DFT results

crystal	space group	system	method	remark	result	observed
Zr2TiNi9	P63/mmc	-	DFT-r2SCAN	-	net spin moment 0.00 μ_B/atom	-
SbSeI	Pnma	gap: HSE06, wavelength: 589, thickness: 500	HSE06, changed by as much as spin-orbit coupling changes PBE's	-	calculated energy gap including spin-orbit interaction 1.57 eV	band gap 1.66 eV (indirect)
rhombohedral LiBiS2	R-3m	start: r²SCAN	GW (G₀W₀@r2SCAN)	-	calculated band gap 2.14 eV	-
wolframite-type magnesium wolframate	-	-	DFT-HSE06	-	formation energy -2.45 eV/atom	formation enthalpy -345.2 kcal/mol (298 K)
monoclinic Sr6Y2Al4O15	C2	-	DFT-r2SCAN	-	volumetric mass density 4.50 g/cc; E_hull (compound itself excluded from the hull) -10 meV atom⁻¹; atomization energy per atom 6.16 eV/atom	-
cubic CoPd2S4	Fd-3m	double counting: fixed, kelvin: 600	PBEsol+DMFT at 600 K with a fixed double counting	-	relative DMFT spectral weight of the magnetic ions at the poorer gap edge (taken as 0 for no gap or a gap set by a wide band) 0.0 %	-
Rb2SiS3	C2/m	-	r2SCAN+rVV10	-	volume per atom 29.0 Å^3/atom	volume 29.48 Å³/atom (296 K, diffraction)
NbV2	Fd-3m	-	PBEsol, fully quasi-harmonic	-	fully quasi-harmonic average linear thermal expansivity at room temperature using the PBEsol functional 6.6 10⁻⁶/K	-
Zr2O3	Pnma	-	DFT-PBE	-	net spin moment 0.00 μ_B/atom	-
triclinic Na3BiO3	P-1	-	DFT-PBE	-	volume per atom 17.7 Å^3/atom	-
tetragonal Mn2FeO4Br	P4/nmm	-	DFT-PBE	-	volume per atom 17.1 Å^3/atom	-
orthorhombic K2LaBr5	Pnma	-	r2SCAN+rVV10	-	volume per atom 31.9 Å^3/atom	-
KSrOsO4	P4/nmm	-	DFT-r2SCAN	-	volume per atom 14.2 Å^3/atom	-
Li2EuPb	Fm-3m	-	r2SCAN+rVV10	the magnetic order is undecided	net spin moment 0.00 μ_B/atom	-
tetragonal Pb5Bi2O8	P4mm	-	r2SCAN+rVV10	-	volume per atom 20.9 Å^3/atom	-
triclinic Ni2Pd3Au2O8	P-1	-	DFT-r2SCAN	-	volumetric mass density 7.71 g/cc; E_hull (compound itself excluded from the hull) 71 meV atom⁻¹; atomization energy per atom 4.00 eV/atom	-